{"compound": "As1 In2 Sb1", "space_group": "P-6m2", "system": "at a pressure of 2 GPa", "method": "r2SCAN-L", "calculated band gap [eV]": 0.0, "lab value": "InAs0.50Sb0.50 (alloy, zinc blende, F-43m): band gap = 0.11 eV (film, 5 K, magneto-infrared transmission)"}
{"compound": "intermetallic Cr₂Fe", "space_group": "P-3m1", "method": "MEAM (force field)", "volume per atom [Å³/atom]": 12}
{"compound": "Ni1 P1 S3", "space_group": "C2/m", "method": "rev-vdW-DF2", "net magnetic moment μ [μ_B/atom]": 0.0}
{"compound": "La2 O5 Se1", "space_group": "Aem2", "method": "r2SCANh", "calculated band gap [eV]": 4.6}
{"compound": "hafnium palladium nitride (Hf₂PdN)", "space_group": "Cmcm", "system": "ε_[100] = +2%, uniaxial", "method": "HSE12s", "mean density of states in a window of roughly ±0.2 eV centred on E_F [states/eV per atom]": 0.517}
{"compound": "ErAuCu4", "space_group": "F-43m", "method": "r2SCAN", "mean density of states in a window of roughly ±0.2 eV centred on E_F [states/eV per atom]": 0.721, "spin polarisation near the Fermi level [%]": -22.59, "maximum site-projected spin moment [Bohr magnetons]": 2.845}
{"compound": "Al3 As1 P2", "space_group": "P3m1", "system": "at a pressure of 4 GPa", "method": "GW (G0W0@LDA)", "calculated minimum direct energy gap [eV]": 3.079}
{"compound": "strontium ruthenium oxide (SrRu₂O₆)", "space_group": "P-31m", "method": "PET-OMAD-S (machine-learned potential)", "C44 [GPa]": 37.37, "polycrystalline Poisson's ratio ν (Hill average)": 0.323, "v_L (polycrystal) [km/s]": 5.330, "polycrystalline transverse sound velocity [km/s]": 2.725, "θ_D from the mean sound velocity [K]": 382.1}
{"compound": "Al2 As3 In2 P1", "space_group": "Cmm2", "system": "under biaxial strain of +3% in the (001) plane", "method": "mBEEF", "calculated band gap [eV]": 1.3}
{"compound": "Br2 C1 Se4", "space_group": "Pna2₁", "system": "ε_[010] = -0.75%, uniaxial", "method": "r2SCAN+D3(BJ)", "remark": "doubtful: it relaxed to a cell whose proportions differ from the given one's by over 8%", "hole conductivity effective mass (directional harmonic mean) [m_0]": 3.240, "elastic strain energy [meV per atom]": 0.061, "uniaxial stress (tension positive) [GPa]": -0.105}
{"compound": "NaH6PO6", "space_group": "P212121", "system": "at 2.5 GPa", "method": "r2SCAN", "volume per atom [Å³/atom]": 9, "lab value": "NaH6PO6 (P212121) at ambient pressure: volume = 9.77 Å³/atom (diffraction)"}
{"compound": "AuCoCl3", "space_group": "Cmc21", "system": "on the lattice of AgCoCl3", "method": "r2SCAN+D3(BJ)", "net magnetic moment μ [μ_B/atom]": 0.6}
{"compound": "Bi1 Cu6 Sb1 Se8", "space_group": "Amm2", "method": "PET-MAD-S 1.6 (machine-learned potential)", "volume per atom [Å³/atom]": 23}
{"compound": "GeS", "space_group": "Pmma", "method": "r2SCAN+rVV10", "volume per atom [Å³/atom]": 26, "lab value": "GeS (Pnma): volume = 20.48 Å³/atom (diffraction)"}
{"compound": "mercury tungsten nitride (Hg₃WN₄)", "space_group": "I-42m", "method": "MACE-MPA-0 (machine-learned potential)", "C44 [GPa]": 22.46, "polycrystalline Poisson's ratio ν (Hill average)": 0.406, "v_L (polycrystal) [km/s]": 3.547, "polycrystalline transverse sound velocity [km/s]": 1.411, "θ_D from the mean sound velocity [K]": 186.7}
{"compound": "Be2SSe", "space_group": "I-42d", "system": "-3% biaxial strain in the (100) plane", "method": "PBEsol", "calculated band gap [eV]": 2.3}
{"compound": "V3Fe2Pt", "space_group": "P3m1", "method": "PBEsol", "mean density of states in a window of roughly ±0.2 eV centred on E_F [states/eV per atom]": 1.330, "spin polarisation near the Fermi level [%]": -2.13, "maximum site-projected spin moment [Bohr magnetons]": 1.262}
{"compound": "Rh1 Sb1 Se4", "space_group": "C2/m", "method": "rVV10", "volume per atom [Å³/atom]": 24}
{"compound": "As1 Cl2 H5", "space_group": "Imm2", "method": "SevenNet-l3i5+D3(BJ) (machine-learned potential)", "volume per atom [Å³/atom]": 19}
{"compound": "intermetallic TiOsFeAl", "space_group": "F-43m", "method": "SCAN+rVV10", "net magnetic moment μ [μ_B/atom]": 0.2}
{"compound": "tetragonal Nb₅Ge₃", "system": "at a pressure of 15 GPa", "method": "BEEF-vdW", "mean density of states in a window of roughly ±0.4 eV centred on E_F [states/eV per atom]": 0.429}
{"compound": "Ge3 Se5 Sn3 Te1", "space_group": "C2/m", "method": "PET-OMAD-S (machine-learned potential)", "min. optical phonon freq. at Γ (imag. as negative) [cm-1]": -103.1}
{"compound": "zirconium titanium molybdenum sulfide (ZrTiMo₂S₈)", "space_group": "P-6m2", "method": "HSE06+D3(BJ)", "mean density of states in a window of roughly ±0.4 eV centred on E_F [states/eV per atom]": 0.195}
{"compound": "potassium sodium tantalum oxide (KNaTa₂O₆)", "space_group": "Amm2", "method": "LDA", "remark": "doubtful", "effective mass of electrons [m_0]": 0.39}